Computed values

Calculations on ZrSnS4 in P2/m, no. 10 (+2% strain along [001], no Poisson relaxation) with PBE+D3(BJ) yield a lowest optical phonon at the zone centre (negative if imaginary) of 38.56 cm⁻¹.
With GFN1-xTB (tight binding), we obtain for Pd in Fm-3m a shear modulus (Hill average) of 8.20 GPa, a Young's modulus (Hill average) of 24.15 GPa, an elastic constant C11 of 151.1 GPa, an elastic constant C12 of 148.8 GPa, an elastic constant C44 of 21.95 GPa and a Poisson's ratio (Hill average) of 0.473. As measured, it has a shear modulus of 48.1 GPa (293 K), a Young's modulus of 113 GPa (fcc), a C11 of 222.13 GPa (single crystal, 293 K, ultrasonic), a C12 of 177.1 GPa (single crystal, 293 K, ultrasonic), a C44 of 71.2 GPa (0 K, low-temperature limit) and a Poisson's ratio of 0.39 (fcc).
Calculations on δ-GaSe in P63mc, no. 186 with r²SCAN+D3(BJ)-ATM yield a lowest optical phonon at the zone centre (negative if imaginary) of 11.83 cm⁻¹, a mean electronic relative permittivity of 6.731 and a long-wavelength refractive index (mean over directions) of 2.594. In experiments on GaSe (phase not stated), the electronic permittivity is 7 (single crystal, optical dielectric constant) and the refractive index is 2.75 (single crystal, at 1547 nm).
Calculations on ZnFeCr4S8 in F-43m, no. 216 with MACE-MPA-0 (machine-learned potential) (remark: not the ground state) yield a volume of 17.9 Å³/atom.
With PBEsol, we obtain for YTi4Cu3O12 in Im-3, no. 204 (uniaxial [111] strain of -0.8%) a magnetic moment of 0.00 μB/atom.
Calculations on Pb2SnTiO6 in P4mm, no. 99 (biaxial ε_∥ = -1.5%, (001) plane) with PET-OMat-S (machine-learned potential) yield an energy relative to the unstrained cell of 1.533 meV/atom and a mean in-plane stress, positive in tension of -0.063 GPa.
With r²SCAN+D3(BJ)-ATM, we obtain for ZrSiO4 in P2/c, no. 13 a volume of 11.1 Å³/atom. Experimentally, ZrSiO4 (I41/amd) has a volume of 10.94 Å³/atom (diffraction).
Calculations on Hf6C5 in C2/m (+2.4% biaxial strain in the (001) plane) with LDA yield a density of states within about 0.4 eV of the Fermi level of 0.242 states/eV per atom, an energy relative to the unstrained cell of 22.10 meV/atom and a mean in-plane stress, positive in tension of 10.76 GPa.
Calculations on KAsO2 in R-3m, no. 166 with LAK yield a calculated smallest direct gap of 2.031 eV.
Calculations on Ga2AlSb3 in P3m1, no. 156 with PBEsol+D3(BJ) yield a hole mass (harmonic mean over directions) of 0.083 m_e.
With PBEsol+D3, we obtain for Li6S2HI in C2, no. 5 (+3% biaxial strain parallel to (001), zero out-of-plane strain) an electron effective mass of 0.44 m_e.
With r²SCAN, we obtain for B2 AgCd a bulk modulus of 89 GPa.
Calculations on PtPdSi2 in Pmn21, no. 31 (uniaxial [010] strain of +1%) with PBE yield a density of states within about 0.2 eV of the Fermi level of 0.242 states/eV per atom, an energy relative to the unstrained cell of 0.945 meV/atom and a uniaxial stress, positive in tension of 1.814 GPa.
With r²SCAN, we obtain for lithium niobate-type MgTiO3 a density of 3.916 g/cm³, a mean distance to the nearest neighbour of 1.888 Å, a lattice constant a of 5.069 Å, a lattice constant c of 13.74 Å and a mean distance from the Ti site to its 6 nearest neighbours of 1.995 Å. Experiment gives it a = 5.077, c = 13.716 Å (LiNbO3-type, quenched from 21 GPa and 1600 °C, measured at ambient pressure, powder X-ray diffraction). Experiment gives MgTiO3 (hexagonal, R-3) a density of 3.85 g/cm³ (298 K).
Calculations on Hf3TiCN3 in P4mm, no. 99 (biaxial ε_∥ = -1%, (110) plane) with PBE yield a volume of 11.3 Å³/atom.
With PBEsol, we obtain for ScNbO4 in P-4m2, no. 115 (pressure: 5 GPa) a change in volume of -2.507 %.
With PBE, we obtain for a free-standing 2D crystal of PbSTe (same cell size and shape as SnSTe) (remark: doubtful) a mean distance to the nearest neighbour of 2.896 Å, a height between the outermost atoms of 3.912 Å and a mean distance from the Pb site to its 6 nearest neighbours of 2.993 Å.
With PBE, we obtain for Ge3Si in P-4m2 a calculated band gap of 0.17 eV.
With r²SCAN+D3(BJ), we obtain for HfTaSi2O8 in C2/m, no. 12 a shortest distance from Ta to its first shell of neighbours of 1.954 Å and a longest distance from Ta to its first shell of neighbours of 2.062 Å.
Calculations on Co2Ge in Pnma, no. 62 (+2% biaxial strain parallel to (010), zero out-of-plane strain) with vdW-DF2 yield a density of states within about 0.4 eV of the Fermi level of 1.008 states/eV per atom, a spin polarisation near the Fermi level of -32.95 % and a largest spin moment on one atom of 0.768 μB.
Calculations on Ir6GeSi2 in P-6, no. 174 with PET-OMAD-S (machine-learned potential) yield an elastic constant C44 of 93.62 GPa and a Poisson's ratio (Hill average) of 0.425.
With PBEsol, we obtain for NaBiS2 in I41/amd, no. 141 a lattice constant a of 5.621 Å, a lattice constant c of 11.62 Å, a density of 5.357 g/cm³, a mean distance to the nearest neighbour of 2.799 Å, a shortest distance from Bi to its first shell of neighbours of 2.795 Å and a longest distance from Bi to its first shell of neighbours of 2.813 Å.
With r²SCAN, we obtain for KLiTa2O6 in R32, no. 155 (pressure: 8 GPa) a volume of 11.4 Å³/atom.
With PBE, we obtain for InGa2P3 in P3m1, no. 156 (biaxial ε_∥ = -3.6%, (11-20) plane) a volume of 21.6 Å³/atom.
Calculations on spinel Ge3N4 with PBEsol yield a volume of 10.0 Å³/atom.
With PBE, we obtain for RuIr2Ni3Si3 in Amm2, no. 38 a calculated band gap of 0.00 eV.
Calculations on MoGeSi in I4mm, no. 107 (+3% biaxial strain parallel to (001), zero out-of-plane strain) with LDA yield a mean Fermi velocity of 3.831 10⁵ m/s.
With PBE+D3(BJ), we obtain for PbHg2ZnTe4 in P1, no. 1 (remark: doubtful: it includes the strain energy of another functional's geometry) an energy relative to the Pmm2 order of -29.03 meV/atom.
Calculations on Ti2SiSn in Pmmm, no. 47 (same cell size and shape as Ti2SiGe) with LDA (remark: doubtful) yield a mean Fermi velocity of 3.674 10⁵ m/s.
With LDA, we obtain for InGa4AlSb6 in P3m1, no. 156 a volume of 28.9 Å³/atom.
Calculations on Sc2Sn2O7 in Fd-3m, no. 227 with PBEsol yield a volume of 11.6 Å³/atom.
With PBEsol, we obtain for Nb2TaVO8 in Cmm2, no. 35 (remark: not the ground state) a formation energy of -2.62 eV/atom.